First-principles data

CaF2-type platinum dialuminide; r²SCAN; formation energy per atom -1.0 eV atom⁻¹; vs lab value: formation enthalpy = -252 kJ/mol (quoted from the de Boer and Pretorius compilations)
IrSbS in Pmn2$_{1}$; revPBE; formation energy per atom -0.3 eV atom⁻¹
Pt$_{3}$SeS$_{5}$ in P3m1; LDA (remark: doubtful: it includes the strain energy of another functional's geometry); formation energy per atom -0.5 eV atom⁻¹
α-zirconium monosilicide; PBEsol; formation energy per atom -1.0 eV atom⁻¹; vs lab value: formation enthalpy = -37 kcal/mol (FeB type, 298 K)
rhombohedral antimony selenide, 2D sheet, 1L nanosheet; PBE+D3; formation energy per atom -0.2 eV atom⁻¹
Ta$_{5}$NbN$_{6}$ in P$\bar{6}$2m; PBEsol; formation energy per atom -1.4 eV atom⁻¹
YAlO$_{3}$ (yttrium orthoaluminate) in R$\bar{3}$c; LDA (remark: doubtful: it includes the strain energy of another functional's geometry); formation energy per atom -3.8 eV atom⁻¹; vs lab value: YAlO3 (perovskite, Pnma): formation enthalpy = -3.7589 eV/atom (298 K)
Sn$_{3}$PtS$_{8}$ in R$\bar{3}$m; PBE (remark: doubtful: it includes the strain energy of another functional's geometry); formation energy per atom -0.4 eV atom⁻¹